DFT results

GaGeSbSe₄ (I4̄m2), at 6 GPa / DFT-LDA / density of states N(E) averaged over approximately EF ± 0.2 eV 0.289 states/eV per atom
NiIr₄Si₁₀ (I4/m) / GGA-PBEsol / calculated band gap Eg 0.00 eV
FeSbO₄ (Cmmm), -1.2% uniaxial strain along [010] / r²SCAN / calculated band gap Eg 1.58 eV
zincblende ZnTe, +2.4% biaxial strain in the (001) plane, other dimensions held / BLYP+D3 (remark: without LO-TO splitting) / top zone-centre optical mode 164 cm^-1; vs measured: unstrained ZnTe (F-43m): highest zone-centre phonon 176.8 cm⁻¹ (inelastic neutron scattering at room temperature)
PdNiGeSi (Pm) / PET-OMat-S (machine-learned potential) / E_form -0.42 eV atom⁻¹
CdNi₃Ge₄O₈ (Pm) / PW91 (remark: not the ground state; doubtful: it includes the strain energy of another functional's geometry) / E_form -0.85 eV atom⁻¹
SnGeO4 (P21/c), +0.8% biaxial strain in the (001) plane / HSE06@PBE / calculated band gap Eg 2.33 eV
In₃P₂As (C222) / PET-OMat-S (machine-learned potential) / K0 54 GPa
CoMoSi₄ (R3̄m) / GGA-PBEsol / density of states N(E) averaged over approximately EF ± 0.2 eV 0.419 states/eV per atom
HfWTe8 (P422) / GGA-PBE / cell length a 6.605 Å / c-axis length 7.012 Å / ρ_calc 7.507 g/cc / average nearest-neighbor distance 2.870 Å
Zn₂MgO₃ (Imm2), +1.2% uniaxial strain along [001] / GGA-PBEsol / cell length a 3.222 Å / unit-cell edge length b 9.626 Å / c-axis length 4.590 Å / ρ_calc 4.737 g/cc / average nearest-neighbor distance 1.970 Å / shortest O–neighbor distance in the first coordination shell 1.963 Å
BiSbTe₃ (Cm), Cm order with 56% unlike pairs / LAK (remark: doubtful: it includes the strain energy of another functional's geometry) / configurational energy relative to the ordered Cm structure containing 41% unlike pairs 0.550 meV per atom
PtCo₂Fe (Fm3̄m) / PET-OMat-S (machine-learned potential) / E_form 0.01 eV atom⁻¹
GaInCu₂Co₂ (P6̄m2) / GGA-PBE / cell volume per atom 13.5 Å³/atom
Cd2HgSeTe2 (P3m1), +1.5% biaxial strain in the (0001) plane, other dimensions held / PET-MAD-S 1.6 (machine-learned potential) / elastic strain energy 4.089 meV per atom / average in-plane normal stress (+ tensile, − compressive) 1.261 GPa
WRb₂O₄ (C2/m), +0.75% biaxial strain in the (001) plane / GGA-PBEsol / cell volume per atom 20.3 Å³/atom; vs measured: unstrained WRb2O4 (C2/m): volume 20.38 Å³/atom (diffraction)
PtPdNi2 (C2/m) / MACE-MPA-0 (machine-learned potential) / cell volume per atom 13.5 Å³/atom
PbZrSrBaO₆ (Pmmm) / GGA-PBE / me* 0.29 m0
CoNi2B3 (Amm2) / GGA-PBE / cell volume per atom 8.0 Å³/atom
In₂O₃ (R3̄), +5.4% shear strain between [0001] and [11-20] / GGA-PBEsol / elastic strain energy 5.853 meV per atom / τ_shear 2.598 GPa
TiWSe₂Te₂ (P3m1) / rev-vdW-DF2 / density of states N(E) averaged over approximately EF ± 0.2 eV 0.391 states/eV per atom
PbGeAs₂ (P3m1) / r2SCAN+D3(BJ) / density of states N(E) averaged over approximately EF ± 0.2 eV 0.101 states/eV per atom
Zr₂Si₃C₅ (R3m) / PET-MAD-S 1.6 (machine-learned potential) / Hill shear modulus 63.92 GPa / E_VRH 170.0 GPa / elastic constant C11 313.1 GPa / elastic constant C12 74.10 GPa / elastic constant C13 95.12 GPa / elastic constant C33 346.5 GPa
NbTaK₆Se₁₆ (C2), +1% biaxial strain in the (001) plane / HSE06@PBE / calculated direct band gap 1.827 eV